Simulation summary

| compound | space group | theory | elastic constant C33 [GPa] | elastic constant C44 [GPa] | elastic constant C66 [GPa] | measured |
|---|---|---|---|---|---|---|
| CaCu5-type LaNi<sub>5</sub> | - | B3LYP | 194 | 47.2 | 36.8 | C33 = 230 GPa (hexagonal), C44 = 59.9 GPa (hexagonal) |
| chalcopyrite CuAlS<sub>2</sub> | No. 122 | PBE+D3 | 121 | 48.8 | 48.6 | - |
| GdFe3(BO3)4 | R32 | BEEF-vdW | 181 | 39.8 | 58.7 | - |
| B2 TiFe | - | r²SCAN+rVV10 | 434 | 95.2 | 95.2 | C44 = 74.9 GPa (B2 (CsCl type), ultrasonic resonance and velocity) |
| Fe2As | P4/nmm | r2SCAN meta-GGA | 203 | 33.2 | 43.3 | - |
| ilmenite-type MgSiO<sub>3</sub> | - | r²SCAN0 | 400 | 117 | 166 | C33 = 382 GPa (ilmenite, single crystal), C44 = 106 GPa (ilmenite structure, 298 K), C66 = 152 GPa (ilmenite, single crystal) |
| β-brass (CuZn) | Pm-3m | vdW-DF-cx | 139 | 92.5 | 92.5 | C44 = 82.4 GPa (298 K, adiabatic) |
| CsH2PO4 | P21/m | HSE06+D3 | 40.5 | 10.8 | 9.4 | - |
| α-Cr | - | LAK | 348 | 127 | 127 | C44 = 100 GPa (bcc) |
| CeOs4P12 | Im-3 | RPBE | 329 | 115 | 115 | - |
| Ca3Ga3TaSi2O14 | P321 | LAK | 225 | 24.8 | 39.7 | C33 = 227.3 GPa (296 K, at constant electric field), C44 = 41.7 GPa (296 K, at constant electric field), C66 = 44.2 GPa (langasite type, single crystal, 298 K, resonance-antiresonance) |
| CsCl-type TlBr | No. 221 | DFT (PBE) | 35.8 | 5.4 | 5.4 | C44 = 7.56 GPa (cubic, single crystal, 293 K) |